Task: estimate the r2SCAN+rVV10 result for rock-salt HfN (Fm-3m) (no spin).
Answer: volume 11.5 Å³/atom
Measurements on HfN (Fm-3m) find a volume of 11.53 Å³/atom (diffraction).

Task: estimate the r2SCAN+U result for cubic manganese hexafluorozirconate.
Answer: volume 17.5 Å³/atom

Q: What does hybrid DFT (HSE06) give for BiOI (P4/nmm)?
A: The volume is 26.7 Å³/atom.
Experimentally, it has a volume of 24.16 Å³/atom (diffraction).

Q: What does r2SCAN+rVV10 give for the rubidium bismuth chloride RbBiCl4 (P2/c)?
A: The volume is 32.1 Å³/atom.

Task: estimate the DFT (r2SCAN) result for the zirconium cobalt arsenide ZrCoAs (Pnma).
Answer: volume 15.1 Å³/atom

Q: What does DFT (r2SCAN) give for the lanthanum nickel antimonide La2NiSb2 (P6_3/mmc)?
A: The volume is 28.2 Å³/atom.

Q: What does DFT (r2SCAN) give for Sr2CaUO6 (P21/c)?
A: The volume is 15.2 Å³/atom.

Task: estimate the r2SCAN+rVV10 result for RuAu8Cs8I15Br8 (P1).
Answer: volume 38.2 Å³/atom

Task: estimate the DFT (r2SCAN) result for Nb3Be2B2 (Immm).
Answer: volume 11.4 Å³/atom

Task: estimate the DFT (r2SCAN) result for the lanthanum cobalt nitride LaCoN3 (C2/m).
Answer: volume 15.7 Å³/atom

Task: estimate the r2SCAN+rVV10 result for the mercury zinc tin antimonide HgZnSn2Sb4 (I-4).
Answer: volume 32.6 Å³/atom

Q: What does r2SCAN+rVV10 give for TlKCO3 (C2/m)?
A: The volume is 17.4 Å³/atom.

Q: What does vdW-DF3-opt2 give for TiGeTe4 (Cmc2_1)?
A: The volume is 27.7 Å³/atom.

Task: estimate the DFT (r2SCAN) result for intermetallic Sc5Ag3 (P4/mmm).
Answer: volume 21.2 Å³/atom

Q: What does DFT (r2SCAN) give for Bi3GaS6 (Cmc21)?
A: The volume is 24.8 Å³/atom.

Task: estimate the r2SCAN+U result for CoAs2O6 (P-31m).
Answer: volume 9.9 Å³/atom

Task: estimate the DFT (r2SCAN) result for Ag3SF (R3).
Answer: volume 19.3 Å³/atom

Q: What does r2SCAN+rVV10 give for Sc3AsTe3 (I4_132)?
A: The volume is 26.4 Å³/atom.

Task: estimate the DFT (r2SCAN) result for monoclinic barium iridium trioxide (C2/m).
Answer: volume 14.0 Å³/atom
In experiments on BaIrO3 (Pm-3m), the volume is 13.79 Å³/atom (diffraction).

Task: estimate the hybrid DFT (HSE06) result for the copper cadmium aluminum sulfide CuCdAlS3 (Cm).
Answer: volume 20.8 Å³/atom

Task: estimate the HSEsol result for Cs12YHg12Sb11Se36 (Cm) (no spin).
Answer: volume 31.9 Å³/atom

Q: What does DFT (r2SCAN) give for MgIn2SiN4 (I-42m)?
A: The volume is 12.9 Å³/atom.

Task: estimate the DFT (r2SCAN) result for Hf12Mg4ON15 (I4/mmm) (non-spin-polarized).
Answer: volume 11.3 Å³/atom

Task: estimate the r2SCAN+U result for SnCo10Ge2O16 (R-3m).
Answer: volume 10.5 Å³/atom

Task: estimate the r2SCAN+rVV10 result for VIn7Ga8Sb16 (I-42m).
Answer: volume 31.1 Å³/atom

Q: What does r2SCAN+rVV10 give for Ga4CdAs4S (R3m)?
A: The volume is 22.9 Å³/atom.

Q: What does r2SCAN+rVV10 give for LiGeTe2 (P-1)?
A: The volume is 28.5 Å³/atom.

Q: What does DFT (r2SCAN) give for the yttrium copper germanide Y2CuGe3 (Fmmm)?
A: The volume is 19.8 Å³/atom.

Q: What does DFT (r2SCAN) give for the scandium palladium arsenide ScPd7As2 (I4/mmm)?
A: The volume is 16.3 Å³/atom.

Task: estimate the DFT (r2SCAN) result for CoF2 (cobaltous fluoride) (P4_2/mnm).
Answer: volume 11.6 Å³/atom
Experiment gives it a volume of 11.68 Å³/atom (293 K, diffraction).

Task: estimate the r2SCAN+U result for Ti4MnNiZnMgO12 (P1).
Answer: volume 10.4 Å³/atom

Q: What does DFT (r2SCAN) give for intermetallic MgTiGa2 (P4/mmm)?
A: The volume is 16.7 Å³/atom.